r2SCAN meta-GGA predicts that hexagonal YPdTl [P-62m, no. 189] has a volume of 22 Å³/atom. When it is measured, the volume is 21.67 Å³/atom (diffraction).

rSCAN gives wurtzite ZnO [P63mc] (-1.2% biaxial strain in the (10-10) plane) a calculated Eg (direct) of 1.226 eV. Experiment gives unstrained ZnO (P63mc) a band gap of 3.2 eV (bulk).

GLLB-SC gives monoclinic ordered Sn1.5Si1.5N4 [C2, no. 5] a calculated energy gap of 2.9 eV.

r2SCAN meta-GGA predicts that triclinic ReWCr10 [P-1, no. 2] (ε_biax = +2% in the (001) plane) has a volume of 12 Å³/atom.

DFT (PBEsol) gives cubic PtLi7 [Fm-3m, no. 225] (ε_biax = +3% in the (001) plane) (remark: doubtful: the k-mesh, or the interpolation on it, may be too coarse) a N(E) within ~0.2 eV of EF of 0.364 states/eV per atom.

evGW0@PBEsol gives trigonal AgIrS2 [P-3m1, no. 164] (constrained to the NaIrS2 lattice) a calculated energy gap of 0.8 eV.

PBEsol+DMFT gives tetragonal Sc2MnAuC [P4/mmm, no. 123] (remark: not the ground state) a largest paramagnetic-state d-shell local moment at long times of 1.704 μB, a maximum short-time (τ = 0) d-shell moment of 2.456 μB and a QP mass enhancement of 2.446.

DFT (PBEsol) predicts that monoclinic SrLaFeSnO6 [Pc, no. 7] (remark: not the ground state) has a volume of 13 Å³/atom.